Computed values

- Nb2Hf3Te10 [P-3m1, trigonal], cell parameters taken from Hf3V2Te10: PBE+D3(BJ) (remark: doubtful: the average over energy may be far from the value at the Fermi level itself, and can even change the other way) density of states within about 0.4 eV of the Fermi level 0.451 states/eV per atom
- Ca3Ga8 [Immm], +2% biaxial strain in the (001) plane: DFT-PBEsol density of states within about 0.4 eV of the Fermi level 0.359 states/eV per atom, energy relative to the unstrained cell 5.563 meV/atom, mean in-plane stress, positive in tension 1.857 GPa
- LuFeO3 [P63cm], -2.4% uniaxial strain along [0001]: RPBE density of states within about 0.4 eV of the Fermi level 0.436 states/eV per atom, spin polarisation near the Fermi level 0.97 %, largest spin moment on one atom 3.667 μB [measured: unstrained LuFeO3 (P63cm): ordered moment = 2.84 μB (for Fe, 6 K, neutron diffraction)]
- ordered Ta0.5Nb0.5MoS4 [Pm, monoclinic]: rVV10 density of states within about 0.4 eV of the Fermi level 0.535 states/eV per atom
- BaMg14Ga [Amm2], -1% biaxial strain in the (010) plane: vdW-DF density of states within about 0.4 eV of the Fermi level 0.455 states/eV per atom
- NbTiCN [Cm, monoclinic], +0.75% (001) biaxial strain: DFT-PBEsol density of states within about 0.4 eV of the Fermi level 0.346 states/eV per atom, energy relative to the unstrained cell 1.956 meV/atom, mean in-plane stress, positive in tension 4.297 GPa
- V2MgO4 [Cmcm, orthorhombic]: DFT-PBEsol density of states within about 0.4 eV of the Fermi level 0.616 states/eV per atom, spin polarisation near the Fermi level 79.57 %, largest spin moment on one atom 1.207 μB [measured: V2MgO4 (tetragonally distorted spinel, I-4m2): ordered moment = 0.47 μB (for V, neutron diffraction)]
- Sn2WMoS8 [Pmm2], +3% uniaxial strain along [100]: DFT (LDA) density of states within about 0.4 eV of the Fermi level 0.317 states/eV per atom
- Co2Mg9Ca [P6/mmm, hexagonal], +0.8% uniaxial strain parallel to [1-100]: DFT-PBE density of states within about 0.4 eV of the Fermi level 0.769 states/eV per atom, energy relative to the unstrained cell 0.357 meV/atom, uniaxial stress, positive in tension 0.231 GPa
- ordered Pd2Ge0.25Si0.75 [Pm, monoclinic]: DFT-r2SCAN density of states within about 0.4 eV of the Fermi level 0.192 states/eV per atom
- As2InB3N6 [P3m1, trigonal], at p = 8 GPa: GFN1-xTB (tight binding) density of states within about 0.4 eV of the Fermi level 0.368 states/eV per atom
- ordered TiS0.5Se0.75Te0.75 [P3m1, trigonal], cell parameters taken from Mo4S2Se3Te3: DFT (LDA) density of states within about 0.4 eV of the Fermi level 0.770 states/eV per atom